Simulation summary

Calculations on hexagonal potassium phosphide (K3P) (P6_3/mmc, No. 194) with LDA yield a lattice constant a of 5.481 Å, a c-axis lattice parameter of 9.686 Å, a ρ of 1.954 g/cm^3, an average nearest-neighbor distance of 3.188 Å and a minimum interatomic distance of 3.165 Å. In the lab, it shows a = 5.691, c = 10.05 Å (Na3As type).
With MACE-MPA-0 (machine-learned potential), we obtain for a neutral Y vacancy in Y3TlZnP4 (P-43m) (36-atom cell, from the pure elements) a formation enthalpy of 4.74 eV.
Calculations on orthorhombic NbPSe (Immm, No. 71) with rev-vdW-DF2 yield a near-Fermi-level density of states (DOS, window half-width ≈ 0.2 eV) of 0.469 states/eV per atom.
Calculations on Pt2Mo-type VNi2 (Immm) with PBEsol yield a formation energy of -0.26 eV atom⁻¹.
Calculations on In substituting for Si in orthorhombic titanium monosilicide (TiSi) (Cmmm, No. 65) (+0.8% biaxial strain in the (010) plane, 1/16 doping) with MACE-MPA-0 (machine-learned potential) yield a ΔE_sub of 1.32 eV.
With PBEsol, we obtain for NbRu3Al2 (Cmmm) a near-Fermi-level density of states (DOS, window half-width ≈ 0.2 eV) of 0.364 states/eV per atom.
Calculations on As substituting for S (site 2 of 3) in Na2Sr2CS (P-6) (1 in 6) with RPBE+D3 yield a largest on-site spin moment of 0.089 μB.
Calculations on the (010) surface of Ta2O5 (Pmmn) (6.5 Å film) with PBEsol yield a calculated minimum direct band gap of 2.912 eV. In the lab, bulk Ta2O5 (Amm2) shows a band gap of 4.0 eV (powder, diffuse reflectance).
With PBEsol, we obtain for Mo substituting for Ti in tetragonal TiZrCN (P4/mmm, No. 123) (1-in-8 replacement) a near-Fermi-level density of states (DOS, window half-width ≈ 0.4 eV) of 0.336 states/eV per atom.
With PBE0@PBE, we obtain for YF3 (Pnma) a calculated minimum direct band gap of 10.88 eV.
Calculations on monoclinic YScAl4N6 (Pm, No. 6) with PBEsol yield a formation energy of -1.36 eV atom⁻¹.
With PBEsol, we obtain for a neutral As vacancy (next to 3 Al and 1 In) in trigonal InAlPAs (P3m1, No. 156) (36-atom supercell) (remark: doubtful) a total spin magnetic moment of the cell of 0.317 μB and a largest on-site spin moment of 0.019 μB.
Calculations on Y substituting for Zr in hexagonal ZrTi2 (P6/mmm, No. 191) (16.7% Y substitution) with PBE yield a near-Fermi-level density of states (DOS, window half-width ≈ 0.4 eV) of 1.101 states/eV per atom.
Calculations on monoclinic ScAlB2N4 (Pm, No. 6) with LDA yield a formation energy of -1.37 eV atom⁻¹.
With r2SCAN, we obtain for B substituting for C in monoclinic Hf5C2N3 (C2/m, No. 12) (1-in-6 replacement) a near-Fermi-level density of states (DOS, window half-width ≈ 0.4 eV) of 0.218 states/eV per atom.
With PBE, we obtain for a (111) slab of cubic CuAl3 (Pm-3m, No. 221) (thickness t = 4.5 Å) (remark: doubtful) a near-Fermi-level density of states (DOS, window half-width ≈ 0.2 eV) of 0.683 states/eV per atom.